Computed values

Crystal & Space group & System & Functional & Remark & Result & expt. \\
\hline
Cd$_6$SSe$_2$Te$_3$ & Pm, #6 & - & HISS & - & volume per atom 30.8 A^3/atom & - \\
Rb2KIrO6 & Fm-3m & - & SCAN0 & - & strong-absorption onset (α = 10 μm⁻¹) 2.966 eV; reflectance at 589 nm 20.46 %; real refractive index (589 nm) 2.652; extinction coefficient κ (λ = 589 nm) 0.002; real refractive index (193 nm) 1.377; extinction coefficient κ (λ = 193 nm) 0.000 & - \\
YScCdAg & P4mm, #99 & - & HSE06 & - & electronic DOS in a window of about ±0.2 eV centered on the Fermi energy 0.536 states/eV per atom; mean carrier speed at the Fermi energy 4.886 10⁵ m/s & - \\
Nb$_5$Ge & Cmmm, #65 & - & PET-MAD-S 1.6 (machine-learned potential) & - & formation energy from the elements -0.18 eV/atom & - \\
Sr$_2$Mg$_2$HfScAu$_4$ & C222, #21 & - & PBEsol & - & lowest ω$_{opt}$(Γ) (< 0 if imaginary) 54.46 cm^-1 & - \\
Be$_2$AgGaSe$_4$ & I-42m, #121 & - & MACE-MPA-0+D3(BJ) (machine-learned potential) & without LO-TO splitting & maximum zone-center phonon frequency (no LO-TO splitting) 484 cm^-1 & - \\
SrAg5 & P6/mmm & +3% biaxial strain in the (11-20) plane & r2SCAN & - & volume per atom 22.3 A^3/atom & unstrained SrAg5 (P6/mmm): volume 21.47 Å³/atom (diffraction) \\
YNi & P2$_1$/m, #11 & - & PBEsol+DMFT & - & long-time d-shell moment in the paramagnet (maximum over sites) 0.042 μB; largest instantaneous d-shell magnetic moment 0.995 μB; quasiparticle mass enhancement 1.118 & - \\
YSi$_2$TaO$_8$ & I-4m2, #119 & - & PBEsol & - & average electron effective mass 1.87 m_0 & - \\
WC-type ZrS & P-6m2, #187 & (10-10) plane strained biaxially by +1% & HISS & - & volume per atom 17.7 A^3/atom & unstrained ZrS (P4/nmm): volume 19.88 Å³/atom (diffraction) \\
Cs$_2$KAt$_3$ & P-3m1, #164 & - & r2SCAN & - & volume per atom 57.7 A^3/atom & - \\
VCo$_3$Al$_2$ & P4/mmm, #123 & - & PBEsol & - & electronic DOS in a window of about ±0.2 eV centered on the Fermi energy 0.732 states/eV per atom; spin polarization near the Fermi level 65.82 %; Hill-averaged shear modulus G$_H$ 89.97 GPa; E$_{Hill}$ 234.3 GPa; elastic stiffness coefficient c$_{11}$ 252.9 GPa; elastic stiffness coefficient c$_{12}$ 159.9 GPa & - \\